First-principles data

1. potassium iridium selenide (KIrSe2) in R-3m, #166, (11-20) facet, 7.7 Å slab: N12-SX computed electronic band gap 1.2 eV
2. platinum indium fluoride (PtInF6) in C2/m, #12: optB88-vdW (remark: doubtful: a missing or small moment may come from starting with too little spin, or none) computed electronic band gap 0.0 eV
3. Cs2Au4AsP in Amm2, #38: PBEsol0 computed electronic band gap 2.3 eV
4. Au2In intermetallic, (101) slab, thickness of about 9 Å, with substitution of the outermost In by Bi: HSE06 computed electronic band gap 0.0 eV
5. Cu8In intermetallic in I4/mmm, #139, (100) facet, 7.8 Å slab: HISS computed electronic band gap 0.0 eV
6. LiCa2NSe in C2/m, #12: r2SCAN+D4 computed electronic band gap 1.2 eV
7. indium bismuth sulfide (InBiS2) in P2_1/m, #11, (100) facet, 12.5 Å slab: SG4 computed electronic band gap 0.0 eV
8. KHBr2 in P6_3/mmc, #194, (11-20) facet, 12.8 Å slab: r2SCAN+rVV10 computed electronic band gap 5.1 eV
9. Zr2Ni2Sn in P42/mnm, (100) surface, 3.5 Å film: HSE06 computed electronic band gap 0.0 eV
10. Ni3Bi2Te2 in C2/m: HISS computed electronic band gap 0.0 eV
11. zirconium titanium nitride (Zr2TiN2) in C2/m, #12, (010) facet, 9.2 Å slab: HISS computed electronic band gap 0.0 eV
12. YRhPO in P4/nmm, (100) surface, 7.8 Å film: HSE06 (remark: doubtful) computed electronic band gap 0.4 eV
13. Ca2CdAsBi in Cmc21, (100) surface, 8.9 Å film: HSE06 computed electronic band gap 0.6 eV
14. BeZnGe2As4 in I-4: HISS computed electronic band gap 1.6 eV
15. HfTiBi in Pnma, (001) surface, 9.1 Å film: PBEsol computed electronic band gap 0.0 eV
16. IrSiTe in P2_1/c, #14: HSE06 computed electronic band gap 1.6 eV
17. barium silver indium phosphide (BaAgInP2) in C2/m, #12: MS-B86bl computed electronic band gap 0.3 eV
18. RuIr2Co intermetallic, (100) slab, ~8 Å thick ({110} of the parent tetragonal lattice), outermost Ru replaced by Pt: PBEsol (remark: doubtful) computed electronic band gap 0.0 eV
19. zirconium titanium germanide (ZrTi3Ge2) in I4mm, #107, (100) facet, 7.4 Å slab: BEEF-vdW computed electronic band gap 0.0 eV
20. Y2ZnAl in Fm-3m, (110) surface, 5.0 Å film: r2SCAN+D3(BJ)-ATM+SOC computed electronic band gap 0.0 eV
21. baryte (BaSO4): r2SCAN computed electronic band gap 7.0 eV
22. Pb2SeTe in C2/m, #12, (010) facet, 4.4 Å slab: r2SCAN computed electronic band gap 1.7 eV; vs experiment: bulk PbSe0.5Te0.5 (alloy, Fm-3m): band gap = 0.3 eV (300 K, optical gap)
23. Bi2Se2Te in R3m, #160, nanosheet, 1-layer: HSE06+D3 computed electronic band gap 1.4 eV; vs experiment: bulk Bi2Se2Te (alloy, R-3m): band gap = 0.25 eV (ARPES at 10-80 K)
24. strontium tin telluride (SrSn2Te3) in Pmc2_1, #26: HSE06 computed electronic band gap 0.9 eV
25. Ca2MgCoRh intermetallic in C2/c, #15: r2SCAN computed electronic band gap 0.0 eV
26. TaMnCo2 intermetallic in Fm-3m, #225, (110) facet, 4.2 Å slab: HSE06 computed electronic band gap 0.0 eV
27. IrNiCu2 in P4mm: r2SCAN+rVV10 computed electronic band gap 0.0 eV
28. layered antiperovskite Na4OI2: HSE06 computed electronic band gap 3.6 eV
29. Sc2SbS in R-3m, #166, (11-20) facet, 9.5 Å slab: HSE06 computed electronic band gap 0.0 eV
30. RhNi3 intermetallic in Pmmn, #59, (100) facet, 8.2 Å slab: r2SCAN+rVV10 computed electronic band gap 0.0 eV
31. InAl5As6 in C2, (100) surface, 12.2 Å film: HSEsol computed electronic band gap 1.7 eV
32. scheelite-type LiBiF4, (101) facet, 4.8 Å slab: HSE06 computed electronic band gap 6.6 eV